DFT results

r2SCAN+rVV10 run on CsScHf3N5 in R3m, NM calculation finished: formation energy from the elements = -1.79 eV atom⁻¹
r2SCAN+rVV10 run on Ta4WMo2As2(001) slab in I4/mmm finished: work function = 4.57 eV
r2SCAN+U run on Ca7Cu8NiO16 in Pmm2 finished: shear modulus = 47 GPa, elastic modulus = 126 GPa
r2SCAN+U run on CaNiO3 in R-3 finished: ρ = 4.36 g/cc, ΔE vs. competing phases = 119 meV/atom
DFT-r2SCAN run on UB6O12 in P-1 finished: V/N = 12.5 Å3/atom
DFT-HSE06 run on CdSiN2 in Pna21 finished: calculated smallest valence-to-conduction band separation at the same k-point = 3.39 eV, calculated Eg (with SOC) = 2.85 eV
DFT-r2SCAN run on B2O3 in P1 finished: formation energy from the elements = -2.51 eV atom⁻¹ [expt.: B2O3 (α (hexagonal), P3121): formation enthalpy = -1272.8 kJ/mol (single crystal)]
r2SCAN+rVV10 run on P4O6 in P21/m finished: formation energy from the elements = -1.63 eV atom⁻¹ [expt.: formation enthalpy = -1640.1 kJ/mol (derived using P4O10 formation enthalpy of -2983.1 kJ/mol)]
DFT-r2SCAN run on Ta4V2Ni16Ge7 in I4/mmm finished: ρ = 10.43 g/cc, atomisation energy per atom = 5.26 eV atom⁻¹, DOS at EF = 0.567 per eV per atom
PET-MAD run on NaTiVO4(001) slab in Pnma finished: non-dissociative NH3 adsorption energy for structures optimised and evaluated with a machine-learning interatomic potential = -0.70 eV
DFT-r2SCAN run on Ba3Y4O9 in R32 finished: bulk modulus B0 = 110 GPa
DFT-r2SCAN run on Rb4Fe16GeTe19(20-1) slab in C2 finished: surface energy = 0.35 J m⁻²
DFT-r2SCAN run on BaSc2Se4 in Pnma, neutral point defect V_Se, Se-rich growth conditions finished: E_f = 3.96 eV
r2SCAN+rVV10 run on LiBaMgGaSiN4 in I-4 finished: formation energy from the elements = -1.06 eV atom⁻¹
r2SCAN+D4 run on beta-GaGeTe finished: sliding energy barrier = 1.21 meV/Å^2, interlayer sliding barrier (at the harder gap if there are two) = 1.21 meV/Å^2
DFT-r2SCAN run on Ni2Ir3Pt3 in P4/nmm finished: shear modulus = 142 GPa, elastic modulus = 365 GPa
DFT-r2SCAN run on GdZr7O15F in P1 finished: ρ = 6.01 g/cc, ΔE vs. competing phases = 30 meV/atom, atomisation energy per atom = 7.40 eV atom⁻¹
DFT-r2SCAN run on HfTiO4 in C2/c finished: bulk modulus B0 = 233 GPa [expt.: HfTiO4 (columbite-type (alpha-PbO2), disordered cations, Pbcn): bulk modulus = 147 GPa (ceramic, 300 K, high-pressure x-ray diffraction)]
r2SCAN+rVV10 run on BaUO4(100) slab in Pbcm finished: surface energy = 1.01 J m⁻²
r2SCAN+U run on pyrochlore Cd2Ta2O7(100) slab (remark: may be polar) finished: surface energy = 1.54 J m⁻²
DFT-PBEsol run on Mg2TaN3 in P21/c finished: ρ = 7.27 g/cc, ΔE vs. competing phases = -164 meV/atom
r2SCAN+rVV10 run on Sc6Cu2O in P21/c, (010) surface finished: surface energy = 1.66 J m⁻²
DFT-r2SCAN run on ScAl7O12(01-12) slab in R3c finished: surface energy = 1.96 J m⁻²
DFT-r2SCAN run on Dy2Pt6Ga in C2/m finished: V/N = 18.0 Å3/atom
r2SCAN+U run on LiNi16IrO18(11-24) slab in P312, on: cation (remark: with the H2O split) finished: adsorption energy for H2O bound to a cationic metal or metalloid centre = -1.23 eV, ΔΔE_ads(CO − H2O) at a metal/metalloid ion site = -2.11 eV
DFT-r2SCAN run on YAuGe in P63mc finished: V/N = 20.9 Å3/atom [expt.: volume = 20.52 Å³/atom (diffraction)]
DFT-PBEsol run on BaBiO3 in Pnma finished: bulk modulus B0 = 75 GPa [expt.: BaBiO3 (C2/m): bulk modulus = 157 GPa (high-pressure X-ray diffraction)]
DFT-r2SCAN run on In8Ge7O24(CO4) in Pm finished: formation energy from the elements = -1.76 eV atom⁻¹
DFT-HSE06 run on Bi2SbO6 in C2/c finished: calculated E_gap = 2.81 eV
DFT-r2SCAN run on Zr3Sn2C2(0001) slab in R-3m finished: Ead (intact H2O, r2SCAN) = -0.20 eV
DFT-r2SCAN run on InGe3Te4 in R-3m finished: magnetization M = 0.00 Bohr magnetons per atom
r2SCAN+rVV10 run on Pt2Cu in C2/m, (010) surface finished: work function = 5.03 eV